| Formula | Symmetry | Case | Method | V/N [Å³/atom] | lab value |
|---|---|---|---|---|---|
| tetragonal Bi$_2$O$_2$Se (bismuth oxyselenide) | No. 139 | - | PBE+D3 | 18.6 | volume = 18.49 Å³/atom (diffraction) |
| hexagonal Cu$_4$InBi | No. 187 | at a pressure of 12 GPa | DFT (PBE) | 15.4 | - |
| alpha-AuO$_2$F$_6$ | - | uniaxial strain ε = -1% along [100] | rev-vdW-DF2 | 12.9 | unstrained AuO2F6 (P-1): volume = 13.27 Å³/atom (diffraction) |
| trigonal Ni$_4$Ag$_5$Sn$_3$ | No. 156 | at a pressure of 3 GPa | PET-OMat-S (machine-learned potential) | 16.0 | - |
| diamond-cubic germanium | No. 227 | - | DFT (LDA) | 22.2 | volume = 22.64 Å³/atom (298 K, diffraction) |
| monoclinic IrCoAl$_2$ | No. 4 | - | MACE-MPA-0 (machine-learned potential) | 13.4 | - |
| orthorhombic TaIr$_3$O$_8$ | No. 65 | - | PET-OMat-S (machine-learned potential) | 11.3 | - |
| tetragonal Co$_2$HfSi$_2$ | No. 139 | -4.5% biaxial strain parallel to (001) | DFT (PBE) | 12.7 | - |
| β-quartz germanium dioxide | - | - | vdW-DF-cx | 16.6 | GeO2 (P42/mnm): volume = 9.26 Å³/atom (diffraction) |
| monoclinic Ta$_5$WN$_6$ | No. 8 | - | DFT (r2SCAN) | 11.3 | - |
| orthorhombic PbSnSSe | No. 25 | -0.75% biaxial strain parallel to (001) | DFT (LDA) | 25.2 | - |
| orthorhombic Ta$_2$O$_5$ (tantalum pentoxide) | No. 65 | - | PET-MAD-S 1.6 (machine-learned potential) | 13.8 | Ta2O5 (Pmmm): volume = 12.73 Å³/atom (diffraction) |
| monoclinic CoNi$_4$Si$_{10}$ | No. 12 | -1% biaxial strain parallel to (001) | DFT (PBEsol) | 12.7 | - |
| monoclinic Mg$_2$CdZn$_3$O$_6$ | No. 8 | uniaxial strain ε = -1.5% along [001] | MACE-MPA-0+D3(BJ) (machine-learned potential) | 12.6 | - |
| tetragonal SrCaIrO$_4$ | No. 107 | - | MACE-MPA-0 (machine-learned potential) | 13.7 | - |
| trigonal TaMoSe$_2$Te$_2$ | No. 156 | +0.8% biaxial strain parallel to (0001) | rev-vdW-DF2 | 24.0 | - |